Calculated properties

crystal  symmetry  case  method  remark  result  measured
ZnLi2SiS2Te2  C2  -  PET-OMat-S (machine-learned potential)  -  atomic volume 24 Å3/atom  -
RhMgBa2  R3m  -  DFT (PBEsol)  -  atomic volume 38 Å3/atom  -
CuCaGeSi2  I4mm  -  DFT (PBEsol)  -  (ρλ)_c 55.85 10⁻¹⁶ Ω m²  -
Fe2RuOsSr2Si4  C222  -  r2SCAN meta-GGA  not the ground state  net spin moment 0.4 μB per atom  -
Pt3SnS8  P-3m1  -  r²SCAN+rVV10  -  hole conductivity effective mass (directional harmonic mean) 1.892 m_e  -
Cu2GaIn3  P-4m2  -  GAM  -  electronic DOS in a window of about ±0.2 eV centered on the Fermi energy 0.377 states/eV per atom  -
LuY2LaO6  P3m1  -  HSE06 hybrid DFT  -  calculated lowest direct band-gap energy E_dir 5.834 eV; hole conductivity effective mass (directional harmonic mean) 1.185 m_e; VRH shear modulus G 38.63 GPa; Hill-averaged Young's modulus 106.4 GPa; stiffness matrix element C11 238.5 GPa; stiffness matrix element C12 151.2 GPa  -
Ga4NP2As  Pmm2  -  HSE06 hybrid DFT  -  calculated lowest direct band-gap energy E_dir 1.013 eV  -
SnCuIn  F-43m  -  DFT (PBEsol)  -  frequency of the lowest Γ-point optical mode (negative values denote imaginary frequencies) 120.6 1/cm; electron-phonon interaction constant lambda 0.416; electron MFP at 300 K 13.35 nm  -
hafnium diselenide  Pnma  -  optB88-vdW  -  calculated energy gap 0.4 eV  HfSe2 (P-3m1): band gap 1.13 eV
A15 trichromium silicide  -  -  SOGGA  without LO-TO splitting  top zone-centre optical mode 434 1/cm  -
W3Nb  P4/mmm  -  PET-MAD-S 1.6 (machine-learned potential)  -  frequency of the lowest Γ-point optical mode (negative values denote imaginary frequencies) 130.1 1/cm  -
MgCd2ZnSO3  Pm  +1.6% uniaxial strain along [010]  HSE12s  without LO-TO splitting  top zone-centre optical mode 540 1/cm  -
AuCoPd2As2  P-4m2  -  TM  -  calculated energy gap 0.0 eV  -
InLa7  Fm-3m  +4.5% strain along the [110] axis, no transverse cell relaxation  HISS  -  frequency of the lowest Γ-point optical mode (negative values denote imaginary frequencies) -41.58 1/cm  -
KBr2Cl  R-3m  -  r2SCAN meta-GGA  doubtful  hole conductivity effective mass (directional harmonic mean) 2.095 m_e  -
TiCo2Al2  I4/mmm  -  optB86b-vdW  -  calculated energy gap 0.0 eV  -
BaO4Br2  Ccce  -  r2SCAN meta-GGA  -  atomic volume 19 Å3/atom  -
K6OTe2  P-3m1  -  r2SCAN meta-GGA  -  theoretical density 2.853 g/cm³; mean nearest-neighbour distance 2.821 Å; a-axis length 7.570 Å; c 5.933 Å; avg. 1NN shell distance (K site) 2.595 Å  -
AuRb3SeS  R3c  keeping the K3AuSeS lattice  r2SCAN meta-GGA  -  calculated energy gap 2.8 eV  -
B5N3PAs  Imm2  -  BLYP  doubtful  hole conductivity effective mass (directional harmonic mean) 0.304 m_e  -
Y2CN2O2  P-3m1  -  MS-B86bl  -  atomic volume 14 Å3/atom  -
TiMoRu3Ir3  P4mm  on the lattice of TiMoRu3Ni3  mBEEF  -  electronic DOS in a window of about ±0.2 eV centered on the Fermi energy 0.663 states/eV per atom  -
GaLiNiSr  R3m  -  r2SCAN meta-GGA  -  frequency of the lowest Γ-point optical mode (negative values denote imaginary frequencies) 75.72 1/cm  -
HfRhNiCu  Pmmm  +1.6% biaxial strain in the (001) plane, other dimensions held  DFT (PBEsol)  -  electronic DOS in a window of about ±0.2 eV centered on the Fermi energy 0.277 states/eV per atom; Fermi velocity averaged over the Fermi surface 3.022 10⁵ m/s; strain energy E_s 9.662 meV atom⁻¹; average in-plane stress (tensile positive) 6.828 GPa  -
Pb2Mn  I4/mcm  -  r2SCAN meta-GGA  without LO-TO splitting  top zone-centre optical mode 159 1/cm  -
BaSbH  R3m  -  GLLB-SC  -  CBM effective mass 0.41 m_e  -
ZnAuIrZr  I-4m2  -  DFT (PBEsol)  -  electronic DOS in a window of about ±0.2 eV centered on the Fermi energy 0.355 states/eV per atom; Fermi velocity averaged over the Fermi surface 2.546 10⁵ m/s; VRH shear modulus G 50.86 GPa; Hill-averaged Young's modulus 140.0 GPa; stiffness matrix element C11 210.9 GPa; stiffness matrix element C12 183.9 GPa  -
Ir2HfTiY  I-4m2  keeping the YTiNbIr2 lattice  MS-B86bl  -  electronic DOS in a window of about ±0.2 eV centered on the Fermi energy 0.803 states/eV per atom  -
Ni2SrAs2  P-3m1  -  HSE06 hybrid DFT  -  calculated energy gap 0.0 eV  Ni2SrAs2 (I4/mmm): band gap 0 eV (a metal, no gap)
ZrLi2RbKTe4  P2  -  DFT (PBEsol)  -  hole conductivity effective mass (directional harmonic mean) 0.604 m_e; VRH shear modulus G 7.38 GPa; Hill-averaged Young's modulus 18.87 GPa; maximum zone-centre phonon frequency ω_max of the modelled cell 372.2 1/cm; energy of mixing ΔE_mix (reference states: Rb2Li2ZrTe4 and K2Li2ZrTe4, both in space group C222) 0.432 meV atom⁻¹; Hill-averaged Poisson ratio 0.278  -
Zn3HgSeTe3  R3m  -  GW (G₀W₀@r²SCAN)  -  calculated lowest direct band-gap energy E_dir 0.731 eV  -